DFT results

Calculations on ordered Ta₀.₅Nb₀.₅C (P-6m2, no. 187) with PET-OMat-S (machine-learned potential) (remark: without LO-TO splitting) yield a top zone-centre optical mode of 651 1/cm.

Calculations on AgLuS₂ (R-3m, no. 166) with vdW-DF (remark: without LO-TO splitting) yield a top zone-centre optical mode of 270 1/cm.

Calculations on ordered Ge₀.₂₅Si₀.₇₅ (P-4m2, no. 115) with vdW-DF2 (remark: without LO-TO splitting) yield a top zone-centre optical mode of 459 1/cm. In the lab, Ge0.25Si0.75 (diamond-type random alloy, Fd-3m) shows a highest zone-centre phonon of 502 cm⁻¹ (film, 300 K, Raman scattering).

With vdW-DF-C09, we obtain for rutile IrO₂ (+1.5% biaxial strain in the (001) plane) (remark: without LO-TO splitting) a top zone-centre optical mode of 732 1/cm. When unstrained IrO2 (rutile, P42/mnm) is measured, the highest zone-centre phonon is 752 cm⁻¹ (Raman scattering).

Calculations on gamma-TiH (P4₂/mmc, no. 131) (+2.4% biaxial strain in the (001) plane) with r²SCAN (remark: without LO-TO splitting) yield a top zone-centre optical mode of 1415 1/cm.

With CHGNet 0.3.0+D3(BJ) (machine-learned potential), we obtain for ordered Ga₀.₅Al₀.₅Sb (R3m, no. 160) (+1.12% shear strain between [1-100] and [11-20]) (remark: without LO-TO splitting) a top zone-centre optical mode of 272 1/cm.

With SevenNet-l3i5 (machine-learned potential), we obtain for VCoB₂ (I-4m2, no. 119) (remark: without LO-TO splitting) a top zone-centre optical mode of 753 1/cm.

Calculations on IrSi (Pm-3m, no. 221) (on the lattice of CoSi) with PW91 (remark: without LO-TO splitting) yield a top zone-centre optical mode of 355 1/cm.

Calculations on YAl4N5 (C2/m) with PBEsol (remark: without LO-TO splitting) yield a top zone-centre optical mode of 737 1/cm.

With PBE, we obtain for scheelite-type KTcO4 (I41/a) (at 6 GPa) (remark: without LO-TO splitting) a top zone-centre optical mode of 937 1/cm.

With rev-vdW-DF2, we obtain for CdCl2-type CoCl₂ (remark: without LO-TO splitting) a top zone-centre optical mode of 256 1/cm.

Calculations on ordered Cd₀.₅Hg₀.₅Se₀.₅Te₀.₅ (R3m, no. 160) with PET-MAD-S 1.6 (machine-learned potential) (remark: without LO-TO splitting) yield a top zone-centre optical mode of 157 1/cm.

With GFN1-xTB (tight binding), we obtain for ordered Sn₀.₂₅Si₀.₇₅ (Fmm2, no. 42) (remark: without LO-TO splitting) a top zone-centre optical mode of 474 1/cm.

With r²SCAN, we obtain for LiCdPtSn (F-43m, no. 216) (remark: without LO-TO splitting) a top zone-centre optical mode of 299 1/cm.

With GFN1-xTB (tight binding), we obtain for SnSi4C5 (I-4) (remark: without LO-TO splitting) a top zone-centre optical mode of 784 1/cm.

With MACE-MPA-0 (machine-learned potential), we obtain for Mg3ZnO4 (R-3m) (-1% uniaxial strain along [11-20]) (remark: without LO-TO splitting) a top zone-centre optical mode of 583 1/cm.

With PBEsol, we obtain for MgZnAsF (P3m1) (at 4 GPa) (remark: without LO-TO splitting) a top zone-centre optical mode of 419 1/cm.

Calculations on Al2S3 (R-3c) (+1% biaxial strain in the (0001) plane) with PBE (remark: without LO-TO splitting) yield a top zone-centre optical mode of 387 1/cm.

With r²SCAN, we obtain for a free-standing 2D crystal of ordered InSe₀.₅S₀.₅ (remark: without LO-TO splitting) a top zone-centre optical mode of 276 1/cm.

Calculations on NaAgIBr (R3m, no. 160) with PET-MAD-S 1.6 (machine-learned potential) (remark: without LO-TO splitting) yield a top zone-centre optical mode of 152 1/cm.

With PBE, we obtain for zinc-blende CdS (remark: without LO-TO splitting) a top zone-centre optical mode of 229 1/cm. In experiments on CdS (F-43m), the highest zone-centre phonon is 246 cm⁻¹ (film, 4.1 nm, 100 K, in situ resonant Raman).

With SevenNet-0 (machine-learned potential), we obtain for MnFeNi (P3m1, no. 156) (remark: without LO-TO splitting) a top zone-centre optical mode of 429 1/cm.

With PBE, we obtain for Ti3VSi4 (Pmmm) (remark: without LO-TO splitting) a top zone-centre optical mode of 400 1/cm.

With SevenNet-l3i5 (machine-learned potential), we obtain for HfGeO₄ (Cmmm, no. 65) (+3% biaxial strain in the (001) plane) (remark: without LO-TO splitting) a top zone-centre optical mode of 701 1/cm.